Computed values

According to HSE06, Pb2ZrTiO6 (space group P4/mmm) (at 5 GPa) has a calculated band gap of 3.3 eV.

According to rev-vdW-DF2, HfSn2S6 (space group C2/m) (at 6 GPa) has a calculated band gap of 0.0 eV.

At the MACE-MPA-0 (machine-learned potential) level, ordered Hf0.5Ti0.5O2 (space group Pnc2) (+2.4% biaxial strain in the (001) plane) shows a strain-induced change in total energy of 13.53 meV per atom and a direction-averaged in-plane stress σ_ip (positive for tension) of 7.813 GPa.

According to GW (G₀W₀@PBE), wurtzite Si0.5Ge0.5 (space group P6_3mc) has a calculated minimum direct band gap of 0.976 eV.

At the PW91 level, Ni3Fe (space group C2/m) shows a D(E) averaged from about 0.2 eV below to about 0.2 eV above E_F of 1.210 states/eV per atom, a mean Fermi speed of 2.534 10⁵ m/s, a spin polarization around the Fermi energy of -72.91 % and a largest on-site spin moment of 2.736 Bohr magnetons. Experiment gives Ni3Fe (Pm-3m) an ordered moment of 2.75 μB (for Fe, neutron diffraction).

At the GW (G₀W₀@PBE) level, GaAl2As3 (space group I-4m2) shows a calculated band gap of 1.9 eV.

At the revPBE level, a two-dimensional (2D) nanosheet of copper monoxide (-1.2% uniaxial strain in its plane, at right angles to a shortest lattice vector) shows a WF of 4.6 eV.

According to SevenNet-l3i5 (machine-learned potential), Ge2Si (space group P3m1) (+3% biaxial strain in the (0001) plane) has a volume per atom of 23 A^3/atom.

According to PBEsol, CuCrTe2 (space group P-3m1) has a formation energy from the elements of 0.0 eV atom⁻¹.

At the rSCAN level, CdCl2-type manganous chloride (remark: not the ground state) shows a largest on-site spin moment of 4.480 Bohr magnetons.

According to PBEsol, a two-dimensional (2D) nanosheet of ordered In0.75Ga0.25Se0.75S0.25 (+0.75% biaxial strain in its plane) has an ionization potential (IP) of 6.0 eV.

At the r2SCAN level, Ca2SSe (space group P-6m2) (remark: without LO-TO splitting) shows an ω_max(Γ) of 230 cm⁻¹.

At the PET-OMAD-S (machine-learned potential) level, ordered Zr0.5Ti0.5TaSi2 (space group Pmm2) (remark: doubtful: it relaxed to a cell whose proportions differ from the given one's by over 8%) shows a volume per atom of 16 A^3/atom.

At the r2SCAN level, Nb (space group Fm-3m) (remark: doubtful: it includes the strain energy of another functional's geometry) shows an energy relative to bcc of 328.9 meV per atom.

According to PBEsol, ordered Rb0.5K0.5NbO3 (space group P4/mmm) (-0.8% uniaxial strain along [001]) has a volume per atom of 13 A^3/atom.

At the PBE level, LiAlTi2O6 (space group Pmm2) (at 6 GPa) (remark: doubtful) shows a harmonic average of the effective mass of holes over crystal directions of 1.531 m_0.